Calculated properties

Q: What does r2SCAN meta-GGA give for the Ni₂₆IrPt₄AuGe₃₀BAs(001) surface in Pm (non-spin-polarized)?
A: The specific surface energy is 1.3 J/m2.

Q: What does r2SCAN+U give for the Ni₄V₉O₂₇(100) surface in P1̄?
A: The ΔE_H* (anion site) is -2.58 eV.

Q: What does r2SCAN+rVV10 give for NaAgSnTe₂ in Pnma?
A: The atomic volume is 28 Å3/atom.

Task: estimate the r2SCAN meta-GGA result for the (30-31) surface of Ta4Fe2Al in P6/mmm.
Answer: specific surface energy 2.7 J/m2

Task: estimate the r2SCAN meta-GGA result for the h-BN-type ZnO(0001) surface in P6₃/mmc.
Answer: ionisation energy 5.7 eV
Measurements on ZnO (P63mc) find an ionisation energy of 7.82 eV (photothreshold).

Q: What does r2SCAN meta-GGA give for Fe₂ZrGa in Fm3̄m?
A: The density ρ is 7.61 g/cm³, the formation energy with respect to competing phases is 276 meV atom⁻¹, the atomisation energy per atom is 4.55 eV per atom and the DOS at EF is 0.76 per eV per atom.

Q: What does r2SCAN meta-GGA give for the CeCu₃Al₄O₁₂(110) surface in Im3̄ (slab: large)?
A: The r²SCAN adsorption energy of O is 2.54 eV, the ΔE_ads(OOH) at the r²SCAN level is 3.07 eV and the E_ads(O) − E_ads(OOH) (r²SCAN) is -0.53 eV.

Q: What does HSE06 with spin-orbit coupling give for GaAl₃Sb₂As₂ in P4̄m2?
A: The calculated energy gap is 1.0 eV.

Q: What does r2SCAN meta-GGA give for ZrTaC₂ in Fd3̄m?
A: The bulk modulus is 284 GPa.

Q: What does r2SCAN+rVV10 give for rock-salt LaTe in Fm3̄m?
A: The elastic shear modulus is 24 GPa and the Young's modulus (Y) is 64 GPa.

Task: estimate the HSEsol result for LiBeGa₄SbAs₄ in I4̄.
Answer: calculated energy gap 1.6 eV

Task: estimate the r2SCAN+rVV10 result for PbFCl-type SrIF.
Answer: formation energy -3.2 eV per atom

Task: estimate the RPBE result for the MnRh₂ZnSb(001) surface in P4/nmm.
Answer: RPBE molecular adsorption energy of O₂ -1.24 eV

Q: What does r2SCANh give for Bi4W2TeO15 in C2/c?
A: The formation energy is -1.7 eV per atom.

Task: estimate the r2SCAN meta-GGA result for Ta7N9 in P321.
Answer: bulk modulus 303 GPa

Task: estimate the r2SCANh result for Ca₅V₃O₁₃ in P6₃/m.
Answer: atomic volume 14 Å3/atom

Q: What does HSE06 hybrid DFT give for CdZn₂As₂ in P4₂/nmc?
A: The calculated energy gap is 0.7 eV.

Q: What does HSE06 hybrid DFT give for Sr16AcBi7Sc7PaO48 in P1?
A: The atomic volume is 14 Å3/atom.

Task: estimate the r2SCAN+rVV10 result for rhombohedral BiAlO3 in R3c.
Answer: atomic volume 11 Å3/atom

Q: What does r2SCAN meta-GGA give for Sr2Al2Ge2Te in R-3m?
A: The bulk modulus is 51 GPa.

Task: estimate the r2SCAN+rVV10 result for Cd₄Te₂SeS in R3m.
Answer: formation energy -0.6 eV per atom

Task: estimate the HSE06 hybrid DFT result for Sr5O4 in I4/m.
Answer: calculated smallest valence-to-conduction band separation at the same k-point 1.46 eV

Q: What does r2SCAN+rVV10 give for the RhPdIn₂(211) surface in Fm3̄m?
A: The specific surface energy is 1.4 J/m2.

Q: What does r2SCAN meta-GGA give for Ba₁₅Ca₈Mo₈O₄₈ in F4̄3m?
A: The magnetic moment per atom is 0.0 Bohr magnetons per atom.

Q: What does r2SCAN meta-GGA give for MgO in P63/mmc?
A: The bulk modulus is 165 GPa.
When MgO (phase not stated) is measured, the bulk modulus is 156 GPa (isothermal, Murnaghan fit to 94.1 GPa, diamond anvil compression).

Q: What does r2SCAN+U give for rhombohedral CdTiO₃?
A: The calculated smallest valence-to-conduction band separation at the same k-point is 3.67 eV.
Experiment gives CdTiO3 (R-3) a band gap of 3.98 eV (film, 125.07 nm, UV-Vis transmission).

Task: estimate the r2SCAN meta-GGA result for CaNb₂Se₄ in Pbcn.
Answer: calculated energy gap 0.8 eV

Task: estimate the r2SCAN meta-GGA result for CaMg₄O₅ in R3̄m.
Answer: atomic volume 10 Å3/atom

Task: estimate the r2SCAN meta-GGA result for a neutral Se vacancy defect in Chevrel-phase Mo₃Se₄ (at the Se-rich extreme).
Answer: formation energy 2.6 eV

Q: What does HSE06 hybrid DFT give for TaO(AsO₄) in Pnma?
A: The calculated smallest valence-to-conduction band separation at the same k-point is 4.74 eV.

Q: What does r2SCAN meta-GGA give for Ba4Sm2Cu5TaO14 in P4/mbm (remark: 4f moments left out)?
A: The highest magnetic moment on any atom is 0.50 μB, the μ_0M_s is 0.00 T, the magnitude of the spin polarization at the Fermi level is 0.00 % and the magnetic energy difference ΔE = E_other − EFM (lowest-energy other order) is -64 meV per magnetic atom.

Q: What does r2SCAN meta-GGA give for the Th₄Os₃(110) surface in I4̄3d?
A: The specific surface energy is 1.2 J/m2.